Fe2C, (010) film, about 10 Å thick by GGA-PBEsol => a 4.441 Å, lattice parameter b 4.842 Å, average nearest-neighbor distance 1.884 Å, distance between the outermost atomic planes 9.093 Å
ordered Sc0.875In0.125N in #47, oxygen incorporated on the nitrogen sublattice (site 2 of 5), 1 in 16 by r²SCAN => a 3.194 Å, lattice parameter b 4.516 Å, unit-cell parameter c 12.77 Å, avg. dopant–NN distance (6 neighbors) 2.300 Å, per-atom volume change ΔV/V0 -0.255 %
Ni6SbTe2 in #107 by r²SCAN => a 3.796 Å, unit-cell parameter c 18.93 Å, theoretical density 8.877 g/cc, average nearest-neighbor distance 2.527 Å, minimum interatomic distance 2.476 Å
Hf2Fe2Zn in P4/mbm, Co substituting for Fe, 1 in 12 by GGA-PBEsol => a 6.365 Å, unit-cell parameter c 3.736 Å, ⟨dNN⟩ at the dopant site 2.185 Å, per-atom volume change ΔV/V0 -0.126 %
Ga2PtCo2IrMn2 in #115 by r²SCAN => a 4.206 Å, unit-cell parameter c 5.931 Å
SrGeP2O8 in C2/m by r²SCAN => a 7.851 Å, lattice parameter b 5.091 Å, unit-cell parameter c 7.349 Å
In3Ga3AlAs7 in P1 by HSE => a 4.143 Å, lattice parameter b 9.290 Å, unit-cell parameter c 10.14 Å
CuPd9Pt2 in #123, cadmium incorporated on the palladium sublattice (site 4 of 4), 11.1% Cd by r²SCAN => a 3.897 Å, unit-cell parameter c 11.87 Å, avg. dopant–NN distance (12 neighbors) 2.794 Å, per-atom volume change ΔV/V0 2.188 %
Mo2Ru5 in R-3m by r²SCAN => a 2.713 Å, unit-cell parameter c 46.66 Å, theoretical density 11.68 g/cc, average nearest-neighbor distance 2.692 Å, minimum interatomic distance 2.673 Å
Pt3Fe in #123, gallium incorporated on the platinum sublattice (site 2 of 2), 1 in 24 by r²SCAN => a 3.914 Å, unit-cell parameter c 3.818 Å, avg. dopant–NN distance (12 neighbors) 2.733 Å, per-atom volume change ΔV/V0 -0.181 %
PdPtLa2P2 in #187, arsenic incorporated on the phosphorus sublattice (next to 3 Pd), 1 in 8 by r²SCAN => a 4.262 Å, unit-cell parameter c 8.140 Å, avg. dopant–NN distance (3 neighbors) 2.536 Å, per-atom volume change ΔV/V0 0.779 %
pyrochlore indium pyrosilicate, tellurium incorporated on the indium sublattice, 1 in 8 by r²SCAN => a 9.509 Å, per-atom volume change ΔV/V0 2.460 %
wurtzite zinc telluride in #186, silicon incorporated on the tellurium sublattice, 1 in 18 by r²SCAN => a 4.277 Å, unit-cell parameter c 7.102 Å, avg. dopant–NN distance (4 neighbors) 2.403 Å, per-atom volume change ΔV/V0 -1.620 %
PbTiO3 in P21/m by HSE => a 3.839 Å, lattice parameter b 6.230 Å, unit-cell parameter c 6.823 Å
Ga2TiHf2 in #127 by r²SCAN => a 6.983 Å, unit-cell parameter c 3.769 Å
PtLaMg2 in #63 by r²SCAN => a 4.307 Å, lattice parameter b 10.48 Å, unit-cell parameter c 8.315 Å
Al8Zr3Y in #160, niobium incorporated on the zirconium sublattice (next to 12 Al and 4 Zr), 1 in 12 by r²SCAN => a 5.347 Å, unit-cell parameter c 26.29 Å, avg. dopant–NN distance (16 neighbors) 3.132 Å, per-atom volume change ΔV/V0 -0.652 %
ordered InTe0.25S0.75 in #6 by r²SCAN => a 4.910 Å, lattice parameter b 4.085 Å, unit-cell parameter c 10.89 Å
Pt6RhMn in #139, nickel incorporated on the rhodium sublattice, 1 in 4 by GGA-PBEsol => a 5.481 Å, unit-cell parameter c 7.736 Å, avg. dopant–NN distance (12 neighbors) 2.720 Å, per-atom volume change ΔV/V0 -0.597 %
BiBa2I in #166 by r²SCAN => a 5.139 Å, unit-cell parameter c 24.91 Å, theoretical density 5.340 g/cc, average nearest-neighbor distance 3.555 Å, minimum interatomic distance 3.483 Å
Ru2MoZr3Si3 in #8, tantalum incorporated on the zirconium sublattice (site 1 of 2), 1 in 9 by r²SCAN => a 6.919 Å, lattice parameter b 11.78 Å, unit-cell parameter c 3.520 Å, avg. dopant–NN distance (11 neighbors) 2.832 Å, per-atom volume change ΔV/V0 -0.942 %
brownmillerite C2A, palladium incorporated on the calcium sublattice, 25% Pd by HSE => a 14.06 Å, lattice parameter b 5.435 Å, unit-cell parameter c 5.275 Å, avg. dopant–NN distance (7 neighbors) 2.385 Å, per-atom volume change ΔV/V0 -0.739 %
HfV5 in P2/m by GGA-PBEsol => a 4.453 Å, lattice parameter b 3.049 Å, unit-cell parameter c 6.718 Å, theoretical density 8.357 g/cc, average nearest-neighbor distance 2.501 Å, mean Hf–neighbor distance (14 nearest neighbors) 2.882 Å
RuMgBa2O6 in #225 by r²SCAN (remark: not the ground state) => a 8.056 Å
Rb2AgCoCl6 in Fm-3m, Zn substituting for Co, 1 in 4 by r²SCAN => a 9.998 Å, avg. dopant–NN distance (6 neighbors) 2.460 Å, per-atom volume change ΔV/V0 3.049 %
AgVO3 in P1, Nb substituting for V (site 3 of 4), 1 in 8 by r²SCAN => a 3.584 Å, lattice parameter b 8.061 Å, unit-cell parameter c 9.206 Å, avg. dopant–NN distance (4 neighbors) 1.892 Å, per-atom volume change ΔV/V0 1.501 %
Nb2Cu3O8 in #2 by GGA-PBEsol (remark: not the ground state) => a 5.185 Å, lattice parameter b 5.431 Å, unit-cell parameter c 6.006 Å [experiment: a = 5.183, b = 5.483, c = 6.012 Å (300 K, synchrotron powder XRD, on the paper's own axes)]
Rb3NiF7 in P4/mbm by r²SCAN => a 7.923 Å, unit-cell parameter c 5.846 Å [experiment: a = 7.978, c = 5.857 Å (diffraction)]
chalcopyrite MgSiAs2 in I-42d, Pb substituting for Mg, 1 in 10 by HSE => a 5.992 Å, unit-cell parameter c 10.60 Å, avg. dopant–NN distance (4 neighbors) 2.890 Å, per-atom volume change ΔV/V0 1.607 %
L12 InPt3, gold incorporated on the indium sublattice, 1 in 8 by r²SCAN => a 4.011 Å, avg. dopant–NN distance (12 neighbors) 2.840 Å, per-atom volume change ΔV/V0 -0.255 %
Zn5CdO6 in #8, nitrogen incorporated on the oxygen sublattice (site 5 of 6), 16.7% N by r²SCAN => a 17.17 Å, lattice parameter b 3.221 Å, unit-cell parameter c 5.709 Å, avg. dopant–NN distance (4 neighbors) 1.946 Å, per-atom volume change ΔV/V0 -0.261 %
Fe2LaPN in #63, arsenic incorporated on the phosphorus sublattice, 1 in 6 by GGA-PBEsol (remark: doubtful) => a 3.751 Å, lattice parameter b 10.55 Å, unit-cell parameter c 6.735 Å, avg. dopant–NN distance (6 neighbors) 2.427 Å, per-atom volume change ΔV/V0 1.865 %